Crystal, Space group, Case, expt., Method, Remark, Volume [A^3/atom]
orthorhombic MnU2N3, "Immm, orthorhombic", -, -, r2SCAN, -, 12.9
Hf0.75Sn0.25O2, "P21/c, monoclinic", random solid solution, -, r2SCAN, -, 11.6
orthorhombic GaAlN2, "Pmc21, orthorhombic", -, -, r2SCAN, -, 10.9
Hf0.125Zr0.875SiO4, "I41/amd, tetragonal", random solid solution, -, r2SCAN, -, 10.9
rhombohedral Na2TeCl6, "R-3, rhombohedral", -, -, r²SCAN+rVV10, -, 26.2
orthorhombic Sc2SiS, "Cmcm, orthorhombic", -, -, r2SCAN, -, 17.9
orthorhombic La2TiO5, "Pnma, orthorhombic", -, volume 15.47 Å³/atom (diffraction), r2SCAN, -, 15.5
tetragonal CaPt2O4, "P42/mmc, tetragonal", -, -, r2SCAN, -, 13.2
tetragonal MgHgCd2S4, "I-42m, tetragonal", -, -, r²SCAN+rVV10, -, 24.5
tetragonal Al4C2SeS, "I-4, tetragonal", -, -, r2SCAN, -, 15.8
MgCd3Te4, P-43m, -, -, r²SCAN+rVV10, -, 34.3
orthorhombic V2B3, "Cmcm, orthorhombic", -, volume 8.41 Å³/atom (diffraction), r2SCAN, -, 8.2
Mg0.938Mn0.062Te, "P63mc, hexagonal", random solid solution, -, r²SCAN+rVV10, -, 33.3
rhombohedral Ba3Gd4O9, "R32, rhombohedral", -, -, r2SCAN, -, 17.7
triclinic Na4PbO4, "P-1, triclinic", -, -, r2SCAN, -, 15.4
AgInTeS, "I-42d, tetragonal", random solid solution, -, r²SCAN+rVV10, -, 28.4
Al0.25Pd0.75F3, "R-3c, rhombohedral", random solid solution, -, r2SCAN, -, 12.2
orthorhombic Zn2NiO4, "Imma, orthorhombic", -, -, r²SCAN+U, -, 10.1
monoclinic Pb2CuO(PO4)(SO4), "P21/m, monoclinic", -, -, r2SCAN, -, 13.1
Co1.5Ni0.5MnGa, "Fm-3m, cubic", random solid solution, -, r2SCAN, -, 11.6
LaCuTeS, P21/c, -, "volume 23.46 Å³/atom (153 K, diffraction)", r2SCAN, -, 23.8
Ir0.746Pt0.254, "Fm-3m, cubic", random solid solution, -, r2SCAN, -, 14.5
Au0.75Fe0.25, Im-3m, random alloy, -, r2SCAN, "The cell didn't keep the structure that is given, since it was strained by 20%, so its values are those of a distorted form", 16.5
hexagonal Sb2Si3O9, "P63/m, hexagonal", -, -, r²SCAN+rVV10, -, 13.4